{"compound": "zircon-type ScVO4", "system": "Se-for-O substitution, 1 in 24", "method": "HSE06", "calculated widest gap in the density of states around E_F [eV]": 2.893, "calculated highest occupied to lowest unoccupied eigenvalue gap [eV]": 2.893, "observed": "undoped ScVO4 (I41/amd): optical gap 3.49 eV (77 K, lowest band of the luminescence excitation spectrum)"}
{"compound": "monoclinic WMo3S3Te5", "space_group": "Pm", "system": "neutral Mo vacancy (site 3 of 3), 24-atom cell", "method": "HSE06", "calculated widest gap in the density of states around E_F [eV]": 0.539, "calculated highest occupied to lowest unoccupied eigenvalue gap [eV]": 0.539}
{"compound": "monoclinic NiC2N2S2", "space_group": "C2/m", "system": "neutral native C interstitial, 42-atom cell", "method": "HSE06", "calculated widest gap in the density of states around E_F [eV]": 1.537, "calculated highest occupied to lowest unoccupied eigenvalue gap [eV]": 1.537, "total spin moment per cell [μ_B]": 10, "maximum site-projected spin moment [μ_B]": 1.568, "observed": "undoped NiC2N2S2 (C2/m): band gap 2.5 eV (powder, diffuse reflectance)"}
{"compound": "monoclinic YSc3In3N7", "space_group": "Cm", "system": "neutral antisite Y on the Sc sublattice (site 2 of 3), 42-atom cell", "method": "HSE06", "calculated widest gap in the density of states around E_F [eV]": 2.547, "calculated highest occupied to lowest unoccupied eigenvalue gap [eV]": 2.547}
{"compound": "tetragonal Cs2CaCl2I2", "space_group": "I4/mmm", "system": "S-for-Cl substitution, 1 in 10", "method": "DD-r²SCANH", "remark": "doubtful", "calculated widest gap in the density of states around E_F [eV]": 3.892}
{"compound": "trigonal HfTiPtS6", "space_group": "P3m1", "method": "optB88-vdW", "calculated widest gap in the density of states around E_F [eV]": 0.368, "calculated highest occupied to lowest unoccupied eigenvalue gap [eV]": 0.368}
{"compound": "hexagonal LiO", "space_group": "P63/mmc", "system": "Cu substituting for Li (site 2 of 2), 25% Cu", "method": "r2SCAN", "calculated widest gap in the density of states around E_F [eV]": 2.442, "calculated highest occupied to lowest unoccupied eigenvalue gap [eV]": 0.000, "observed": "undoped LiO (P63/mmc): optical gap 3.0 eV (powder, 295 K, UV/Vis diffuse reflectance)"}
{"compound": "cubic Cu2O", "space_group": "Pn-3m", "system": "Na-for-Cu substitution, 1 in 16", "method": "HSE06", "calculated widest gap in the density of states around E_F [eV]": 2.003, "calculated highest occupied to lowest unoccupied eigenvalue gap [eV]": 2.003, "observed": "undoped Cu2O (cuprite, Pn-3m): band gap 2.0 eV"}
{"compound": "K2ScBiTe4", "space_group": "P2/m", "system": "P substituting for Te (next to 2 Bi, 3 K and 1 Sc), 1 in 16", "method": "r2SCAN", "calculated widest gap in the density of states around E_F [eV]": 1.680, "calculated highest occupied to lowest unoccupied eigenvalue gap [eV]": 0.000}
{"compound": "Cs2VF6", "space_group": "Fm-3m", "method": "r2SCAN", "remark": "doubtful: the run may have ended in a false, metastable or unconverged electronic or spin state", "calculated widest gap in the density of states around E_F [eV]": 3.919, "calculated highest occupied to lowest unoccupied eigenvalue gap [eV]": 0.000}
{"compound": "beta-Sr2SiO4", "method": "DD-RSH-CAM", "calculated widest gap in the density of states around E_F [eV]": 8.437, "calculated highest occupied to lowest unoccupied eigenvalue gap [eV]": 8.437}
{"compound": "orthorhombic InS", "space_group": "Pnnm", "system": "Be substituting for S, 1 in 16", "method": "GW (G0W0 from PBE)", "remark": "doubtful", "calculated widest gap in the density of states around E_F [eV]": 1.233, "calculated highest occupied to lowest unoccupied eigenvalue gap [eV]": 1.233, "observed": "undoped InS (Pnnm): band gap 1.9 eV (single crystal, 300 K, optical measurements)"}
{"compound": "HfZr2Se6", "space_group": "P-31m", "method": "r²SCAN+D3(BJ)", "calculated widest gap in the density of states around E_F [eV]": 0.663, "calculated highest occupied to lowest unoccupied eigenvalue gap [eV]": 0.663}
{"compound": "ilmenite-type ZnSiO3", "system": "Te-for-Si substitution, 1 in 8", "method": "HSE06", "calculated widest gap in the density of states around E_F [eV]": 3.467, "calculated highest occupied to lowest unoccupied eigenvalue gap [eV]": 3.467}
{"compound": "tetragonal Cs2SrMgBi2", "space_group": "P-4m2", "system": "neutral antisite Sr on the Cs sublattice, 24-atom cell", "method": "HSE06", "remark": "doubtful", "calculated widest gap in the density of states around E_F [eV]": 0.731, "total spin moment per cell [μ_B]": 0.000, "maximum site-projected spin moment [μ_B]": 0.000}
{"compound": "monoclinic Tl2Hg3Se4", "space_group": "C2/c", "system": "neutral Tl vacancy, 36-atom cell", "method": "HSE06", "remark": "doubtful: a missing or small moment may come from starting with too little spin, or none", "calculated widest gap in the density of states around E_F [eV]": 1.827, "calculated highest occupied to lowest unoccupied eigenvalue gap [eV]": 0.000, "observed": "undoped Tl2Hg3Se4 (C2/c): optical gap 1.57 eV (at an unstated temperature)"}
{"compound": "monoclinic KLa2TaO6", "space_group": "C2/m", "method": "PBEsol", "calculated widest gap in the density of states around E_F [eV]": 3.838, "calculated highest occupied to lowest unoccupied eigenvalue gap [eV]": 3.838}
{"compound": "triclinic CaGe2O5", "method": "DD-r²SCANH", "calculated widest gap in the density of states around E_F [eV]": 6.127, "calculated highest occupied to lowest unoccupied eigenvalue gap [eV]": 6.127}
{"compound": "monoclinic MgZrTiO5", "space_group": "Cm", "system": "neutral Ti vacancy (site 2 of 2), 48-atom cell", "method": "HSE12", "calculated widest gap in the density of states around E_F [eV]": 3.038, "calculated highest occupied to lowest unoccupied eigenvalue gap [eV]": 3.038, "total spin moment per cell [μ_B]": 2, "maximum site-projected spin moment [μ_B]": 0.635}
{"compound": "monoclinic LuTaO4", "space_group": "C2/m", "method": "TPSSh", "calculated widest gap in the density of states around E_F [eV]": 4.873, "calculated highest occupied to lowest unoccupied eigenvalue gap [eV]": 4.873}
{"compound": "wurtzite-derived Mg2PN3", "system": "Cd-for-P substitution, 12.5% Cd", "method": "DD-r²SCANH", "calculated widest gap in the density of states around E_F [eV]": 2.598, "total spin moment per cell [μ_B]": 3, "maximum site-projected spin moment [μ_B]": 0.768, "observed": "undoped Mg2PN3 (Cmc21): band gap 5.0 eV (powder, diffuse reflectance)"}
{"compound": "tetragonal PdPt3S4", "space_group": "P42/m", "system": "neutral antisite Pd on the S sublattice, 32-atom cell", "method": "PBE0", "calculated widest gap in the density of states around E_F [eV]": 1.592, "calculated highest occupied to lowest unoccupied eigenvalue gap [eV]": 1.592}
{"compound": "monoclinic ordered Cd0.4Zn0.6S", "space_group": "Cm", "system": "Al-for-Cd substitution (site 2 of 2), 1 in 6", "method": "vdW-DF3-opt1", "calculated widest gap in the density of states around E_F [eV]": 1.434, "calculated highest occupied to lowest unoccupied eigenvalue gap [eV]": 0.000}
{"compound": "ScAgV2O7", "space_group": "C2", "system": "W substituting for V, 1 in 6", "method": "HSE06", "calculated widest gap in the density of states around E_F [eV]": 2.193, "calculated highest occupied to lowest unoccupied eigenvalue gap [eV]": 2.193, "total spin moment per cell [μ_B]": 1, "maximum site-projected spin moment [μ_B]": 0.760}